## NdNi3Ga2 (space group No. 189)
r²SCAN results
E$_{form}$: -0.52 eV atom⁻¹

## ZnIn2SnO6 (space group R3)
HSE results
computed band gap: 3.04 eV

## triclinic Ga$_{15}$IrSe$_{40}$ (space group P1, no. 1)
r2SCAN+rVV10 results
E$_{form}$: -0.43 eV atom⁻¹

## tetragonal In$_2$GaSb$_3$ (space group I$\bar{4}$m2, no. 119)
the study of doping limits (r2SCAN+rVV10, against HSE06's band edges) results
n-type doping limit (E$_{CBM}$ − E$_F$): -0.60 eV
p-type Fermi level limit above E$_v$: -0.78 eV
larger of the n-type and p-type doping limits: -0.60 eV

## Pt4Ag (space group R-3m), (01-18) surface
r²SCAN results
work function: 5.23 eV

## orthorhombic SrCaSn (space group Pnma, no. 62)
r2SCAN+rVV10 results
bulk modulus K: 33 GPa

## orthorhombic HfZr$_{23}$N$_{12}$ (space group Pmm2, no. 25)
r²SCAN results
volume: 16.1 Å³/atom

## δ-Ni$_2$Al$_3$, (0001) surface plane, nonmagnetic calculation
r²SCAN results
surface energy per unit area: 1.86 J/m2

## monoclinic Nb$_{10}$C$_7$ (space group C2/m, no. 12)
r2SCAN+rVV10 results
bulk modulus K: 242 GPa

## orthorhombic Ba$_2$La$_2$O$_5$ (space group Cmce, no. 64)
HSE results
computed band gap: 4.63 eV

## orthorhombic Nd$_2$MnN$_3$ (space group Immm, no. 71)
r²SCAN results
bulk modulus K: 161 GPa

## hexagonal CoNb$_3$S$_6$ (space group P6$_3$22, no. 182)
r²SCAN results
highest magnetic moment on any atom: 2.09 μ_B
net magnetization: 0.00 T
absolute DOS spin polarization at E$_F$: 0.00 %
energy change from FM to the most stable non-FM ordering: -10 meV per magnetic atom
measured: ordered moment 1.96 μB (single crystal, for Co, single-crystal neutron diffraction)

## Sr2MgBi2 (space group Cmc21)
r2SCAN+rVV10 results
E$_{form}$: -0.97 eV atom⁻¹

## tetragonal LaHfPt (space group I4/mmm, no. 139), neutral La vacancy (V$_\text{La}$), lanthanum chemical potential at its upper limit
r²SCAN results
formation energy: 2.33 eV

## Cu2CdSiSe4 (space group I-42m)
r²SCAN results
E$_{form}$: -0.47 eV atom⁻¹

## tetragonal indium(II) oxide (space group I4/mmm, no. 139)
HSE results
computed min. direct gap: 1.63 eV
computed energy gap including spin-orbit interaction: 1.63 eV
D$_{calc}$: 5.98 g/cm3
decomposition energy ΔE$_d$ (compound minus competing phases): -7 meV atom⁻¹

## orthorhombic ordered MgTe$_{0.75}$S$_{0.25}$ (space group Pmm2, no. 25)
HSE06+D3 results
computed band gap: 2.69 eV

## carlfriesite (CaTe$_3$O$_8$)
r2SCAN, at 300 K with vibrations results
vibrationally corrected r²SCAN volume at room temperature: 13.64 Å³/atom
measured: volume 13.37 Å³/atom (diffraction)

## orthorhombic MnFe$_3$Al$_2$ (space group Cmmm, no. 65), (100) surface plane
r²SCAN results
surface energy per unit area: 1.96 J/m2

## KNa3Ga4Se6 (space group C2/m)
r2SCAN+rVV10 results
bulk modulus K: 33 GPa

## Sm2CoGa8 (space group P4/mmm)
GGA-PBEsol results
shear modulus μ: 55 GPa
Young's modulus: 136 GPa

## NdIr3 (space group R-3m), (10-11) surface
r²SCAN results
surface energy per unit area: 2.00 J/m2

## orthorhombic strontium tellurate (space group Pbcn, no. 60)
r²SCAN results
E$_{form}$: -1.96 eV atom⁻¹

## Nd3CuGa3 (space group C2/m), (20-1) surface
r²SCAN results
remark: on (20−1), C next to Nd, H to Ga and Nd
kinetic barrier to dissociation of surface-bound CH$_4$ with the r2SCAN meta-GGA: 1.03 eV
r2SCAN CH$_4$(g) dissociative chemisorption barrier: 0.847 eV
r2SCAN dissociative adsorption energy of CH$_4$ (adjacent fragments): 0.11 eV
transition-state energy E$_{TS}$ for dissociative adsorption of CH$_4$ (r²SCAN): 0.85 eV

## monoclinic ordered CdGeAs$_{1.5}$P$_{0.5}$ (space group C2, no. 5), (101) surface plane
r²SCAN results
VBM depth below vacuum: 5.15 eV

## tetragonal EuZn$_2$Sn$_2$ (space group P4/nmm, no. 129)
r2SCAN+rVV10 results
E$_{form}$: -0.42 eV atom⁻¹

## In3AsP2 (space group Cc)
HSE results
computed band gap: 1.00 eV

## monoclinic YBi$_3$Ta$_{12}$O$_{36}$ (space group Cm, no. 8)
r2SCANh results
volume: 12.7 Å³/atom

## orthorhombic ScCo$_2$Ga$_3$ (space group Cmcm, no. 63)
r2SCAN+rVV10 results
computed band gap: 0.00 eV

## rutile stannic oxide, Ga in an interstitial position (Ga$_\text{i}$)
the study of a defect (r2SCAN, against HSE06's band edges) results
defect formation energy for a midgap Fermi level, minimized over the allowed atomic chemical potentials: -0.71 eV
midgap interstitial formation energy E$_{form}$ relative to the elemental phase: -1.72 eV

## MnGe2Te4 (space group R-3m)
r2SCAN+U+rVV10 results
E$_{form}$: -0.18 eV atom⁻¹

## monoclinic HfZr$_2$C$_2$ (space group C2/c, no. 15), (11$\bar{1}$) surface plane
r²SCAN results
surface energy per unit area: 2.13 J/m2